First-principles data

Formula; Symmetry; System; experiment; Method; Remark; Highest zone-center phonon [cm⁻¹]
InBP₂; P3m1; -; -; PBEsol; without LO-TO splitting; 700
WMo3S5Se3; Pm; +2% uniaxial strain along [010]; -; PBE+D3(BJ); without LO-TO splitting; 435
AlSb; -; under biaxial strain of -1.2% in the (001) plane; unstrained AlSb (F-43m): highest zone-centre phonon 319 cm⁻¹ (infrared reststrahlen reflectivity); r2SCAN; without LO-TO splitting; 322
SnGe3; P-3m1; +3% biaxial strain in the (0001) plane; -; PBE; without LO-TO splitting; 249
MgS; P6₃mc; -; MgS (Fm-3m): highest zone-centre phonon 240 cm⁻¹ (infrared spectroscopy); PBE; without LO-TO splitting; 403
HgZnSe₂; R3m; -; -; PBE; without LO-TO splitting; 202
InAlN₂; P3m1; -; -; LDA; without LO-TO splitting; 723
Sn₂GeSi; Pmm2; under biaxial strain of +1% in the (001) plane; -; PBE; without LO-TO splitting; 323
Be; P63/mmc; -; -; PBE; "doubtful; without LO-TO splitting"; 792
LiScN₂Br₂; P2₁/c; -; -; PET-MAD-S 1.6 (machine-learned potential); without LO-TO splitting; 1884
SrAlSn; P6̄m2; at the lattice parameters of SrAlGe; -; PET-OMat-S (machine-learned potential); without LO-TO splitting; 406
InAl3Sb4; Pmm2; -2.25% biaxial strain in the (100) plane, other dimensions held; -; PBE; without LO-TO splitting; 331
low cristobalite (SiO₂); -; [001]–[100] shear strain: +2.25%; unstrained SiO2 (P41212): highest zone-centre phonon 1196 cm⁻¹ (powder, infrared spectroscopy); LDA; without LO-TO splitting; 1189
Mn6AlBSb; P-6; -; -; PET-OMat-S (machine-learned potential); without LO-TO splitting; 581
anduoite (RuAs₂); -; -; -; SevenNet-0 (machine-learned potential); without LO-TO splitting; 228
LiZn₂; P6/mmm; -; -; r2SCAN; without LO-TO splitting; 303
NaAgSe; P4/nmm; -1.5% biaxial strain in the (001) plane; -; PBE; "doubtful: the pseudopotential, basis or grid may have caused an error; without LO-TO splitting"; 166
B2 RuSi; -; -; -; PET-OMat-S (machine-learned potential); without LO-TO splitting; 230
Zr₃W₃Al₂C₄; P3m1; -; -; PET-OMat-S (machine-learned potential); without LO-TO splitting; 583
Si₅Ge₇; P3; -; -; PET-OMAD-S (machine-learned potential); without LO-TO splitting; 458
ThRu₂Ge₂; I4/mmm; uniaxial [110] strain of +1.6%; -; PET-OMat-S (machine-learned potential); without LO-TO splitting; 275
InAlAsSb; Pmm2; -; -; PET-OMat-S (machine-learned potential); without LO-TO splitting; 313
InAs; -; under biaxial strain of -4.5% in the (001) plane; unstrained InAs (F-43m): highest zone-centre phonon 217 cm⁻¹ (at room temperature, by Raman scattering); PBEsol+D3; without LO-TO splitting; 236
BiNbI8; C2/m; -; -; PBE+D3(BJ); without LO-TO splitting; 216